We ran r2SCAN+D3(BJ) on a 2D form of Sn2Ge2Te5Se3 (remark: doubtful: it includes the strain energy of another functional's geometry) and found that its energy of mixing from SnGeSe4 and SnGeTe4 as such sheets is 33.74 meV/atom.

When the (11-20) surface of ScInN2 [R-3m] (6.6 Å film) is calculated with PET-MAD-S 1.6 (machine-learned potential), the surface energy is 2.23 J/m².

When the (010) In2GaAsSb2 surface [Imm2, orthorhombic] (6.6-Å-thick slab) is calculated with HSE06+D3(BJ), the electron affinity is 4.39 eV.

We ran DFT (PBEsol) on the (100) BaSrZrTiO6 surface [I-4, tetragonal] (5.7-Å-thick slab) and found that its ionization potential is 4.97 eV.

We ran SevenNet-l3i5 (machine-learned potential) on the (10-10) SnSi5C6 surface [P31m, trigonal] (14.3-Å-thick slab) and found that its surface energy is 2.39 J/m².

We ran rSCAN on HfZrSn2S8 [C2/m, monoclinic] (remark: doubtful: it includes the strain energy of another functional's geometry) and found that its energy of mixing from ZrSnS4 and HfSnS4 in the Imma structure is 0.134 meV/atom.

When Pb2CdAs2 [Cmc2_1, orthorhombic] is calculated with DFT (PBE), the bulk modulus is 36 GPa.

We ran rev-vdW-DF2 on a 2D form of ordered PtS0.5Se1.5 [Pm, monoclinic] (thickness of 2 layers) (remark: doubtful) and found that its electron affinity is 4.71 eV.

When ZnHgTe2 [R3m] is calculated with HSEsol, the computed smallest direct gap is 0.575 eV.

When ZrBr3 [P6_3/mcm, hexagonal] is calculated with TPSS (remark: doubtful), the density of states within about 0.4 eV of the Fermi level is 0.318 states/eV per atom.

We ran DFT (PBE) on a neutral Se monovacancy (V_Se) (site 1 of 2) in Cd3S2Se [P3m1, trigonal] (periodic cell with 36 atoms) and found that its mean outward shift of the defect site's first shell of neighbours is -0.284 Å and its largest shift of a host atom is 0.567 Å.

When Y2Sc2InGaN6 [C2] is calculated with DFT (PBEsol), the volume is 12.3 Å³ per atom.

We ran r2SCAN+D3(BJ) on a neutral Se vacancy (site 3 of 4) in NbMo3Se8 [Pmm2] (24-atom cell) and found that its density of states within about 0.4 eV of the Fermi level is 0.351 states/eV per atom.

We ran DFT (PBEsol) on Si3C2Ge [P21] and found that its volume is 13.1 Å³ per atom.

When HfTiGe2Si2 [C2] is calculated with RPBE, the density of states within about 0.2 eV of the Fermi level is 0.347 states/eV per atom.

We ran DFT (r2SCAN) on the (010) surface of Al5InAs6 [Cm] (6.1 Å film) and found that its electron affinity is 5.02 eV.

We ran r2SCAN+SOC on a Zn-for-Hg substitution (Zn_Hg) in ordered Mg0.5Hg0.5S [P-4m2, tetragonal] (sublattice concentration 1/8) (remark: doubtful: it includes the strain energy of another functional's geometry) and found that its substitution energy is -1.44 eV.

We ran PET-OMat-S (machine-learned potential) on WSBr [F-43m, cubic] and found that its volume is 21.5 Å³ per atom.

We ran MACE-MPA-0 (machine-learned potential) on ordered Sn0.5Ge0.5O2 [P2_1/c, monoclinic] and found that its formation energy is -1.77 eV per atom.

We ran DFT (PBEsol) on neutral In on the Al site (In_Al) in ordered In0.5Al0.5N [R-3m, rhombohedral] (periodic cell with 28 atoms) and found that its mean outward shift of the defect site's first shell of neighbours is 0.127 Å and its largest shift of a host atom is 0.128 Å.

We ran DFT (r2SCAN) on Cd substituting for Ga (site 3 of 5) in InGa5P6 [P3m1] (1 in 15) and found that its lattice constant a is 3.899 Å, its lattice constant c is 19.46 Å, its mean distance from the doped site to its 4 nearest neighbours is 2.519 Å and its change in volume per atom is 1.067 %.

We ran PET-OMat-S (machine-learned potential) on Mg2Si2As3P [C2, monoclinic] and found that its volume is 23.3 Å³ per atom.

We ran DFT (r2SCAN) on a Ti-for-La substitution (Ti_La) in Ba2LaNbO6 [C2/m, monoclinic] (sublattice concentration 1/4) and found that its computed widest gap near the Fermi level is 2.759 eV and its computed gap between filled and empty levels is 0.205 eV.

When a neutral O monovacancy (V_O) (site 2 of 3) in ordered Hf0.25Ti0.75O2 [C222, orthorhombic] (vs. pure elements, 36 atoms/cell) is calculated with DFT (r2SCAN), the formation energy is 5.46 eV.

We ran PET-OMat-S (machine-learned potential) on neutral Cu on the Co site (Cu_Co) in CoCuAl2 [P4/mmm, tetragonal] (vs. pure elements, 32 atoms/cell) and found that its formation energy is 0.87 eV.

We ran DFT (LDA) on Ge3Si [P3m1] and found that its computed gap between filled and empty levels is 0.059 eV.

When the (110) rock salt ScN surface [Fm-3m, cubic] (15.8-Å-thick slab) is calculated with DFT (PBEsol) (remark: doubtful), the density of states within about 0.2 eV of the Fermi level is 0.038 states/eV per atom.

When WSSe [R3m] is calculated with PBE0@PBE, the computed smallest direct gap is 2.975 eV. Experiment gives WSSe (alloy, P63/mmc) an optical gap of 1.77 eV (1 layer, micro-photoluminescence peak).

We ran EAM (force field) on Cu3Ni [Pm-3m] and found that its volume is 11.8 Å³ per atom.

When the (110) MgLuLi2 surface [Fm-3m, cubic] (7.5-Å-thick slab) is calculated with WC, the density of states within about 0.2 eV of the Fermi level is 1.057 states/eV per atom.

When Sn2GeSiO8 [Pmmm, orthorhombic] is calculated with DFT (r2SCAN), the volume is 10.4 Å³ per atom.

When Ta2VN3 [P-62m, hexagonal] is calculated with SevenNet-0 (machine-learned potential), the volume is 11.2 Å³ per atom.